Simulation summary

* ThRu2Ge2 (I4/mmm), As substituting for Ge, 1 in 10: DFT-r2SCAN substitution energy -0.3 eV
* hexagonal caesium magnesium chloride(112̄0), 11.2 Å thick layer: DFT-PBEsol ionization potential 6.6 eV
* monoclinic Sr₂CN₂Cl₂ (#12): DFT-PBEsol theoretical band gap 4.2 eV
* orthorhombic Sn₃S₂Se (#69): MACE-MPA-0 (machine-learned potential) volume 26 Å³/atom
* AlB2N3 (Cm), (010) surface, 7.9 Å film: DFT (LDA) electron affinity 2.8 eV
* monoclinic In₃Ga₃Se₅Te (#8), two-dimensional (2D) nanosheet, 2 ML: PBE+D3(BJ) hole mass (harmonic mean over directions) 3.176 m_e
* SiSn (F-43m), (110) surface, 8.5 Å film, hydrogen-capped: DFT-PBEsol ionization potential 4.6 eV
* WSiGe (Pmmn): DFT-PBEsol formation energy -0.2 eV/atom
* cubic Al₇Mo (#200), neutral H interstitial (Hᵢ), 32-atom supercell, referenced to the pure elements: DFT-r2SCAN (remark: doubtful: it includes the strain energy of another functional's geometry) formation energy 0.1 eV
* monoclinic Mg₄CdCuO₆ (#10): DFT (LDA) theoretical widest gap near the Fermi level 1.538 eV, theoretical gap between filled and empty levels 0.120 eV
* trigonal ZrSiC₂(112̄0) (#156), 6.6 Å thick layer: MACE-MPA-0 (machine-learned potential) (remark: doubtful: the cells may differ in a second way, such as a distortion that only some of them made, so their differences needn't come from the stated change) surface energy 1.0 J/m2
* cubic tungstia, neutral Ar interstitial (Arᵢ), 32 atoms per supercell: DFT (LDA) theoretical widest gap near the Fermi level 0.495 eV, theoretical gap between filled and empty levels 0.495 eV [observed: undoped WO3 (γ, monoclinic I): band gap = 2.6 eV (298 K)]
* orthorhombic AuCuSn₂(001) (#58), 6.6 Å thick layer: DFT-PBE (remark: doubtful) density of states within about 0.2 eV of the Fermi level 0.704 states/eV per atom
* Ag3In2BiO6 (C2/m): DFT-PBEsol lattice constant a 5.876 Å, lattice constant b 10.18 Å, lattice constant c 6.595 Å
* trigonal PtPd₃Te₄Se₄ (#156), Cl-on-Se substitution (ClSe) (site 2 of 4), sublattice concentration 1/12: MACE-MPA-0 (machine-learned potential) substitution energy -0.2 eV
* rhombohedral BiSbSTe₂ (#160), two-dimensional (2D) nanosheet, 1L: PBE+D3(BJ) formation energy -0.2 eV/atom
* tetragonal WRuO₄ (#113), N-on-O substitution (NO) (next to 2 Ru and 1 W), sublattice concentration 1/16: DFT-PBEsol substitution energy 1.9 eV
* tetragonal GeSiC₂(110) (#122), d_slab = 7.9 Å, hydrogen termination: DFT-PBE electron affinity 2.6 eV
* trigonal NbWSSe₃ (#156), neutral vacancy on the W sublattice (VW), 24-atom supercell, referenced to the pure elements: PBE+D3(BJ) formation energy 5.1 eV
* CePt2Si2 (P4/nmm): optB88-vdW density of states within about 0.2 eV of the Fermi level 0.793 states/eV per atom
* rhombohedral Li₄CaMgSi₂ (#160): r²SCAN+D4 density of states within about 0.2 eV of the Fermi level 0.085 states/eV per atom
* LiSi2N3 (Cmc21): PBE+D3(BJ) theoretical band gap 5.4 eV [observed: optical gap = 6.4 eV (the energy of exciton creation, at an unstated temperature, by diffuse reflectance)]
* triclinic ScGaGeSiO₇ (#1), neutral vacancy on the O sublattice (VO) (site 5 of 7), 33-atom supercell, referenced to the pure elements: DFT-PBEsol formation energy 3.7 eV
* monoclinic Au₉HgSn₂(100) (#5), 4.4 Å thick layer: DFT-PBE work function 4.7 eV